Benchmark for CsCl-type TlCl

LO phonon. In the lab it is 158 cm⁻¹ (infrared reflectivity oscillator fit) and 159 cm⁻¹. Calculations give 168 cm⁻¹ with DFT-LDA, 160 cm⁻¹ with GGA-PBEsol, 157 cm⁻¹ with PBE0, 147 cm⁻¹ with GGA-PBE, 161 cm⁻¹ with r²SCAN, 145 cm⁻¹ with B3LYP, 163 cm⁻¹ with r2SCAN+D4, 155 cm⁻¹ with HSE, 137 cm⁻¹ with revPBE, 169 cm⁻¹ with r2SCAN+rVV10, 165 cm⁻¹ with HSEsol, 136 cm⁻¹ with BLYP, 165 cm⁻¹ with r2SCAN0 and 134 cm⁻¹ with RPBE.

Direct gap. In the lab it is 3.42 eV (smallest direct gap) and 3.41 eV (smallest direct gap, CsCl structure, 4.2 K, X6+ to X6-). Calculations give 3.21 eV with GW (G0W0@PBE), 2.73 eV with HSE, 3.19 eV with an optimally tuned hybrid with spin-orbit coupling, on the r2SCAN+rVV10 structure, 3.77 eV with PBEsol-1/2, on the r2SCAN+rVV10 structure, 2.92 eV with r2SCANh, on the r2SCAN+rVV10 structure, 3.02 eV with r2SCANh, 3.71 eV with GLLB-SC, on the r2SCAN+rVV10 structure, 2.51 eV with r²SCAN, 5.36 eV with CAM-B3LYP, on the r2SCAN+rVV10 structure, 3.32 eV with G0W0@PBE, on the r2SCAN+rVV10 structure, 3.77 eV with G0W0@HSE06, on the r2SCAN+rVV10 structure, 3.59 eV with B3LYP, 1.56 eV with DFT-LDA and 2.19 eV with GGA-PBE.

Volume. In the lab it is 29.68 Å³/atom (diffraction). Calculations give 26.71 Å³/atom with GGA-PBEsol, 33.09 Å³/atom with RPBE, 29.09 Å³/atom with PBE0, 27.62 Å³/atom with vdW-DF3-opt2, 31.06 Å³/atom with BEEF-vdW, 25 Å³/atom with DFT-LDA, 29.51 Å³/atom with GGA-PBE, 28.26 Å³/atom with r²SCAN, 29.5 Å³/atom with MACE-MPA-0 (a learned potential that was trained on PBE), at its own relaxed structure and not DFT's, 32.08 Å³/atom with revPBE, 32.44 Å³/atom with BLYP, 27.84 Å³/atom with SCAN, 27.1 Å³/atom with HSEsol and 29.24 Å³/atom with HSE.